## YTiO3Cl (C2/m)
r2SCAN results
frequency of the highest optical mode at q = 0 neglecting LO–TO splitting: 762 1/cm
frequency of the most intense Raman mode in the 120–400 cm⁻¹ range: 121 1/cm
differential Raman cross-section per unit volume of the most intense peak between 120 and 400 cm⁻¹: 885.3 10⁻⁹ per cm and steradian
Raman efficiency summed over all non-longitudinal modes between 120 and 400 cm⁻¹: 1492.4 10⁻⁹ per cm and steradian
Raman area ratio A_peak/A_total (strongest peak within 120–400 cm⁻¹ over full spectrum): 36 %

## ordered Na0.25Li0.75I (P3m1)
r²SCAN+rVV10 results
E_f: -1.37 eV atom⁻¹

## K2BC3N3 (Fdd2)
r²SCAN+rVV10 results
mean atomic volume: 17.3 A^3/atom

## BiAlO4 (I41md)
r2SCAN results
E_f: -1.84 eV atom⁻¹

## NaAsS2 (Fdd2)
PBEsol results
calculated bandgap: 1.27 eV
measured: NaAsS2 (P21/c): band gap 2.23 eV

## YRuSi (Pnma)
PBEsol, from the Fermi surface results
average unscreened plasma frequency: 2.90 eV

## Ac3AlO6 (Cmc21)
r2SCAN results
E_f: -3.57 eV atom⁻¹

## Pd5TlP3 (Cmcm)
a learned potential, Reuss's bound at 300 K, on a structure that the potential relaxed and DFT didn't results
bulk modulus in the Reuss approximation at 300 K computed with a machine-learned force field: 116.5 GPa

## NbAsO4 (C2/c)
r2SCAN results
remark: without LO-TO splitting
highest optical phonon frequency at Γ: 927 1/cm

## CuNbBr3Cl3 (R3)
r²SCAN+D4 results
density: 3.92 g cm⁻³

## antiperovskite Na3HTe
HSE06 results
calculated bandgap: 3.59 eV

## CsPbHgF3 (P4mm)
r2SCAN results
calculated bandgap: 1.77 eV